Calculated properties

PET-MAD-S 1.6 (machine-learned potential) run on orthorhombic AlBNSb [Pmm2, no. 25] finished: volume = 15 Å³/atom
HISS run on cubic Mn₆Zn₂CN [Fm-3m, no. 225] finished: volume = 14 Å³/atom
HSE06 run on tetragonal Mg₂Os₂P [P4/mbm, no. 127] finished: volume = 16 Å³/atom
PBEsol run on AuLiCu2 [P4/mmm] finished: volume = 13 Å³/atom
LDA run on Cs₂AgBiCl₆ double perovskite [Fm-3m, no. 225] finished: volume = 29 Å³/atom; vs measured: volume 31.43 Å³/atom (293 K, diffraction)
BEEF-vdW run on In6As5N [P31m] finished: volume = 27 Å³/atom
MACE-MPA-0 (machine-learned potential) run on orthorhombic Sr₂Y₂NaAgSe₆ [Amm2, no. 38] finished: volume = 27 Å³/atom
PBEsol run on CuPt-ordered In₀.₅Al₀.₅P [R3m, no. 160] finished: volume = 23 Å³/atom
PBEsol run on MnGaSi [P4/nmm] finished: volume = 12 Å³/atom
r²SCAN run on rhombohedral Mg₂Hg₅S₇ [R3m, no. 160] finished: volume = 25 Å³/atom
SG4 run on monoclinic YP₅ [P2₁/m, no. 11], +1.6% uniaxial strain along [010] finished: volume = 19 Å³/atom
PET-OMat-S+D3(BJ) (machine-learned potential) run on ZnGeN2 [I-42d], +1% biaxial strain in the (001) plane finished: volume = 12 Å³/atom; vs measured: unstrained ZnGeN2 (Pna21): volume 11.40 Å³/atom (diffraction)
HSE06 run on triclinic ordered Pb₂Cd₀.₅Hg₀.₅S₂Se [P1, no. 1] finished: volume = 28 Å³/atom
r²SCAN run on TiNbSi2 [Immm] finished: volume = 15 Å³/atom
optB88-vdW run on ZrNbAs [I4/mmm], +1.6% biaxial strain in the (001) plane finished: volume = 19 Å³/atom
MACE-MPA-0 (machine-learned potential) run on tetragonal Ba₃LaC₄ [I4/mmm, no. 139] (remark: doubtful: it relaxed to a cell whose proportions differ from the given one's by over 8%) finished: volume = 25 Å³/atom
r²SCAN+rVV10 run on orthorhombic SnSO [P2₁2₁2, no. 18] finished: volume = 19 Å³/atom
r²SCAN run on Ag2O [Fm-3m] finished: volume = 15 Å³/atom; vs measured: Ag2O (Pn-3m): volume 17.98 Å³/atom (diffraction)
EAM (force field) run on hexagonal TiPtAl [P6₃/mmc, no. 194], +2.4% uniaxial strain along [11-20] finished: volume = 17 Å³/atom
HSEsol run on tetragonal Nb₂Zn [P4/nmm, no. 129] finished: volume = 17 Å³/atom
LDA run on BaPtSn [P-6m2] finished: volume = 28 Å³/atom
HSE06 run on orthorhombic HfVZnGa [F222, no. 22] finished: volume = 16 Å³/atom
r²SCAN run on cubic Sr₂RuAlO₆ [Fm-3m, no. 225], +0.5% biaxial strain in the (001) plane (remark: not the ground state) finished: volume = 11 Å³/atom
BEEF-vdW run on hexagonal SnWS₄ [P-6m2, no. 187] finished: volume = 22 Å³/atom